AgAlO2 in Pna21, +1.5% uniaxial strain along [010]; v2-sregTM; median energy of the optical transitions: 7.557 eV
rhombohedral CaS$_{2}$C$_{2}$O$_{6}$F$_{6}$ in R$\bar{3}$, (0001) plane strained biaxially by -2.4%; GW (G0W0@HSE06); calculated smallest direct gap: 11.04 eV
trigonal NbMo$_{3}$S$_{7}$Se in P3m1; r2SCAN+D3(BJ); elastic constant C33: 55.34 GPa; elastic constant C44: 13.69 GPa; Poisson's ratio (Hill average): 0.240
orthorhombic HfTi$_{2}$B$_{4}$ in Immm; SCAN+rVV10; volume: 10.2 Å³ per atom
monoclinic C$_{6}$H$_{2}$F$_{4}$ (tetrafluorobenzene) in P2$_{1}$/c; r2SCAN+D3(BJ); volume: 10.9 Å³ per atom [measured: volume = 11.81 Å³/atom (173 K, diffraction)]
tetragonal Hg$_{2}$GeTe$_{4}$ in I$\bar{4}$, (100) plane strained biaxially by -3%; mBJ; calculated band gap: 0.57 eV [measured: unstrained Hg2GeTe4 (I-4): band gap = 0.4 eV (polycrystal, Goldsmid-Sharp estimate from the measured Seebeck maximum)]
tetragonal HfNi$_{5}$As in P4/mmm; DFT (PBEsol); density of states within about 0.2 eV of the Fermi level: 0.486 states/eV per atom
Zr3Ir2RhAl3 in P-62m; r2SCAN+SOC; density of states within about 0.2 eV of the Fermi level: 0.503 states/eV per atom
monoclinic C$_{2}$H$_{4}$N$_{4}$ in P2$_{1}$/c, under 1 GPa pressure; r2SCAN+D3(BJ); mean electron mass: 1.72 electron masses
cubic Mn$_{4}$FeRu$_{3}$Ni$_{4}$Ga$_{4}$ in P$\bar{4}$3m; AM05; density of states within about 0.4 eV of the Fermi level: 0.738 states/eV per atom; spin polarisation near the Fermi level: 47.92 %; largest spin moment on one atom: 3.040 μB
Ga2Al2As3Sb in P3m1; DFT (PBEsol) (remark: without LO-TO splitting); top optical phonon: 356 cm⁻¹
orthorhombic TaNb$_{2}$VN$_{4}$ in Pmm2, (001) plane strained biaxially by +3%; r2SCAN meta-GGA; volume: 10.8 Å³ per atom
tetragonal MoPt$_{5}$Cu$_{4}$ in P4/mmm; SevenNet-0 (machine-learned potential); energy of formation: -0.23 eV per atom
hexagonal Ta$_{4}$SnC$_{2}$As in P$\bar{6}$m2, (0001) plane strained biaxially by +0.8%; r2SCAN+SOC; density of states within about 0.2 eV of the Fermi level: 0.332 states/eV per atom
ordered SnSe$_{0.75}$Te$_{0.25}$, two-dimensional crystal, isotropic in-plane strain of +1.5%; DFT (PBEsol); mean electron mass: 0.12 electron masses
LaCu3Al2 in P6/mmm; DFT (PBEsol); shear modulus (Hill average): 43.23 GPa; Young's modulus (Hill average): 113.4 GPa; elastic constant C11: 134.7 GPa; elastic constant C12: 75.66 GPa; elastic constant C13: 74.61 GPa; elastic constant C33: 195.5 GPa